NbF₄ [I4/mmm, no. 139] by r2SCAN+rVV10 -> magnetization M 0.00 μB per atom
RbAgSb₂S₄ [C2/c, no. 15] by r2SCAN+rVV10 -> bulk modulus divided by modulus of rigidity 2.11, vl 2.86 km/s, vt 1.54 km/s, mean sound velocity vm 1.72 km/s, characteristic Debye temperature Θ 169 K, minimum phonon thermal conductivity 0.36 W/(m K)
ScPd₉Au₂ [P4/mmm, no. 123] by r2SCAN -> modulus of rigidity (G) 49.9 GPa, Young's modulus 137 GPa, Poisson ratio 0.37, mass density 12.4 g/cm3, bulk modulus B 171 GPa, AU 1.4
SrCdAsF [P4/nmm, no. 129] by r2SCAN -> mean net atomic charge of Sr from Bader analysis 1.62 e, mean net atomic charge of Cd from Bader analysis 0.42 e, mean net atomic charge of As from Bader analysis -1.16 e, mean net atomic charge of F from Bader analysis -0.88 e
VFe₂Ni₆ [C2/m, no. 12] by r2SCAN -> mean atomic volume 11.1 Å3/atom
1T-MoS₂ by r2SCAN+rVV10 -> compression modulus 52 GPa [measured: MoS2 (P63/mmc): bulk modulus 53.4 GPa (powder, energy-dispersive synchrotron XRD in a diamond anvil cell)]
CsAg₃S₂ [C2/m, no. 12] by r2SCAN -> avg. Bader vol. (Cs) 36.7 Å3, avg. Bader vol. (Ag) 19.3 Å3, avg. Bader vol. (S) 26.0 Å3
CsTl2YI6 [R3] by r2SCAN+rVV10 -> 5p orbital population per Cs atom (occupied states) 6.0, DOS-weighted average of E − E_VBM over occupied Cs 5p states -7.77 eV, 6s orbital population per Tl atom (occupied states) 2.0, DOS-weighted average of E − E_VBM over occupied Tl 6s states -3.96 eV, 6p orbital population per Tl atom (occupied states) 1.0, 4d orbital population per Y atom (occupied states) 1.7